Q: What does DFT (r2SCAN) give for Ti2TaC (P21/m) (no spin)?
A: The V/N is 14.6 Å³ per atom.

Q: What does r2SCAN+rVV10 give for AlCrO4F (P63/mmc)?
A: The crystal density is 2.93 g/cm3, the E_hull (compound itself excluded from the hull) is 17 meV/atom and the cohesive energy per atom is 5.33 eV per atom.

Q: What does hybrid DFT (HSE06) give for Ba4Sb2O9 (C2/c)?
A: The calculated min. direct gap is 2.86 eV.

Task: estimate the DFT (r2SCAN) result for MoMn2B4 (Immm).
Answer: ΔH_f -0.45 eV per atom

Task: estimate the DFT (r2SCAN) result for YNbF6 (Pm).
Answer: ΔH_f -3.73 eV per atom

Task: estimate the DFT (r2SCAN) result for the (100) surface of LiCa6Ni5N6 (Pmmm).
Answer: surface energy γ 1.05 J m-2

Q: What does DFT (r2SCAN) give for a Ti3Ir8Ga(113) slab (P4/mmm)?
A: The surface energy γ is 2.50 J m-2.

Q: What does r2SCAN+rVV10 give for NaTaWN4 (P-1)?
A: The V/N is 13.2 Å³ per atom.

Q: What does r2SCAN+U give for Ba2NiSeO6 (P63mc)?
A: The V/N is 13.2 Å³ per atom.

Q: What does r2SCAN+U give for Cu2CoScO5 (P21)?
A: The crystal density is 5.38 g/cm3 and the E_hull (compound itself excluded from the hull) is 71 meV/atom.

Q: What does DFT (r2SCAN) give for BiPt3O4 (Pm-3n)?
A: The crystal density is 13.64 g/cm3, the cohesive energy per atom is 4.29 eV per atom and the DOS at E_F is 0.431 per eV per atom.

Task: estimate the DFT (r2SCAN) result for Ba2SnMo2N4 (P-1).
Answer: V/N 23.6 Å³ per atom

Q: What does DFT (r2SCAN) give for BaCrRuH6 (P43)?
A: The crystal density is 4.80 g/cm3 and the cohesive energy per atom is 3.19 eV per atom.

Task: estimate the r2SCAN+rVV10 result for TaFe2As3 (Pmn21).
Answer: magnetic moment 0.11 μ_B/atom

In experiments on MgTe (phase not stated), the formation enthalpy is -50 kcal/mol (298 K).
Q: What does HSE06+D3 give for MgTe (F-43m)?
A: The ΔH_f is -0.97 eV per atom.

Q: What does r2SCAN+rVV10 give for CuC5 (Cmcm)?
A: The V/N is 9.8 Å³ per atom.

Task: estimate the hybrid DFT (HSE06) result for KSr2OsTc2O9 (I4/mmm).
Answer: ΔH_f -1.94 eV per atom

In experiments on TiNi (P21/m), the volume is 13.68 Å³/atom (diffraction).
Task: estimate the DFT-PBEsol result for TiNi (P31m).
Answer: V/N 13.1 Å³ per atom

Task: estimate the r2SCAN+U result for Lu2VO5 (Pnma).
Answer: maximum local moment m_max 0.72 μ_B, magnetization 0.00 T and E(lowest non-FM order) − E(FM) -3 meV per magnetic atom

Q: What does r2SCAN+U give for Ti3Ru2Ir3Si2O20 (Cmm2) (remark: the magnetic order is undecided)?
A: The magnetic moment is 0.04 μ_B/atom.

Experiment gives MnSi (P213) a bulk modulus of 164 GPa.
Task: estimate the DFT (r2SCAN) result for MnSi (P21/c).
Answer: compression modulus 183 GPa

Task: estimate the DFT-PBEsol result for Co2Ti4N3 (P4/mmm).
Answer: ΔH_f -1.37 eV per atom

Q: What does DFT (r2SCAN) give for CuZnGaS3 (I212121)?
A: The compression modulus is 83 GPa.

Task: estimate the r2SCAN+rVV10 result for BiAlSe2F4 (P1).
Answer: calculated electronic band gap 1.18 eV

Task: estimate the r2SCAN with spin-orbit coupling result for hexagonal Ge2Sb2Te5 (P-3m1).
Answer: E_inv (r2SCAN, negative for inverted bands) 0.10 eV

Task: estimate the r2SCAN+rVV10 result for Ag2ZnSb (P2/m).
Answer: ΔH_f 0.00 eV per atom

Q: What does r2SCAN+rVV10 give for a Pb3YBiSe3(100) slab (Pm-3m)?
A: The surface energy γ is 0.31 J m-2.

Q: What does DFT (r2SCAN) give for LiMgCr6GaC3 (P312)?
A: The modulus of rigidity (G) is 63 GPa and the Young's modulus of elasticity is 157 GPa.

Task: estimate the DFT-PBEsol result for L10 NiPd.
Answer: modulus of rigidity (G) 83 GPa and Young's modulus of elasticity 219 GPa

Task: estimate the r2SCAN+rVV10 result for AgCrVSe4 (P4122).
Answer: ΔH_f -0.67 eV per atom

Task: estimate the DFT (r2SCAN) result for ZnScO (I4/mmm).
Answer: magnetic moment 0.00 μ_B/atom

Q: What does r2SCAN+rVV10 give for Ag4MnO3S (P1)?
A: The V/N is 14.7 Å³ per atom.